Computed values

PET-OMAD-S (machine-learned potential) run on HfSi2N4 (P21/m, #11) finished: energy of formation = -1.3 eV/atom
PET-MAD-S 1.6 (machine-learned potential) run on Na2Ba2CS (P-6m2, #187) finished: lowest optical phonon at the zone centre (negative if imaginary) = -65.13 cm⁻¹
DFT-LDA run on Mg2CdSnO4 (Pm), at 4 GPa (remark: doubtful: the cells may differ in a second way, such as a distortion that only some of them made, so their differences needn't come from the stated change) finished: calculated band gap = 1.0 eV
DFT-LDA run on MoW2GeSi5 (Fmm2, #42), +2.4% biaxial strain parallel to (001) finished: energy relative to the unstrained cell = 23.37 meV/atom, mean in-plane stress, positive in tension = 11.28 GPa
DFT (PBE) run on InGaS3 (R-3) finished: shear modulus (Hill average) = 24.87 GPa, Young's modulus (Hill average) = 67.26 GPa, elastic constant C11 = 122.8 GPa, elastic constant C12 = 68.89 GPa, elastic constant C13 = 44.93 GPa
DFT (PBEsol) run on AlAs, sheet finished: electron affinity = 4.2 eV
LDA+SOC run on Cu3TeS3Cl (R3m, #160), -0.8% biaxial strain parallel to (0001) finished: calculated smallest direct gap = 0.706 eV
DFT-LDA run on marcasite-type RuP2 (Pnnm, #58), uniaxial [100] strain of +1% finished: hole mass (harmonic mean over directions) = 0.253 m_e, energy relative to the unstrained cell = 1.570 meV/atom, uniaxial stress, positive in tension = 3.503 GPa
DFT-LDA run on NiPtFe2 (P2/m, #10) finished: volume = 12 Å³/atom
DFT (PBE) run on FeAgO2 (Cmcm, #63), uniaxial [100] strain of +3% finished: highest zone-centre vibration of the computed cell = 583.9 cm⁻¹, largest spin moment on one atom = 3.644 μB, energy relative to the unstrained cell = 4.668 meV/atom
PW91 run on InScYN3 (P3m1, #156), -3% biaxial strain parallel to (0001) finished: calculated smallest direct gap = 1.771 eV
mBJ run on Fe2Se3O9 (P63/m, #176), uniaxial [0001] strain of +3% (remark: not the ground state) finished: net moment = 0.7 μB/atom
DFT-LDA run on Sn2CGe (Pmm2) finished: calculated band gap = 0.0 eV
PET-MAD-S 1.6 (machine-learned potential) run on SnMo6S8 Chevrel phase finished: volume = 19 Å³/atom; vs observed: volume = 18.54 Å³/atom (diffraction)
PET-OMAD-S (machine-learned potential) run on Mo2TaHf (P4/mmm, #123) finished: bulk modulus = 171 GPa
DFT (PBE) run on tetrataenite (FeNi), uniaxial [001] strain of +1.6% finished: net moment = 1.6 μB/atom; vs observed: unstrained Fe0.5Ni0.5 (alloy, Fm-3m): saturation moment per atom = 1.69 μB (experimental value quoted from Swartzendruber et al.)
DFT-LDA run on SrHfCo2Ga10 (Pmmm) finished: lattice constant a = 4.097 Å, lattice constant b = 6.666 Å, lattice constant c = 8.221 Å, density = 7.997 g/cm³, mean distance to the nearest neighbour = 2.526 Å
DFT (PBEsol) run on Ti3GeO8 (Cm, #8), -1.5% biaxial strain parallel to (100) (remark: doubtful) finished: hole mass (harmonic mean over directions) = 2.451 m_e
DFT-LDA run on Hf3TiO8 (Amm2) finished: calculated band gap = 2.7 eV
HSE06@PBE run on ZnO (F-43m, #216) finished: calculated smallest direct gap = 2.399 eV; vs observed: band gap = 3.27 eV (zinc blende)
PBEsol+U run on ZnMgSe2 (P3m1, #156), uniaxial [1-100] strain of +1% finished: lowest optical phonon at the zone centre (negative if imaginary) = 50.79 cm⁻¹, mean electronic relative permittivity = 5.908, long-wavelength refractive index (mean over directions) = 2.431
DFT (PBE) run on Cu9NiPt2 (P4/mmm, #123) (remark: doubtful) finished: density of states within about 0.4 eV of the Fermi level = 0.468 states/eV per atom
GFN1-xTB (tight binding) run on Al5P3As2 (R3m, #160) finished: elastic constant C44 = 29.67 GPa
DFT (r2SCAN) run on Ti6HfN7 (I4/mmm, #139), +2% biaxial strain parallel to (001) finished: lattice constant a = 3.095 Å, lattice constant c = 29.77 Å, density = 6.564 g/cm³, mean distance to the nearest neighbour = 2.095 Å, shortest distance from Hf to its first shell of neighbours = 2.189 Å, longest distance from Hf to its first shell of neighbours = 2.193 Å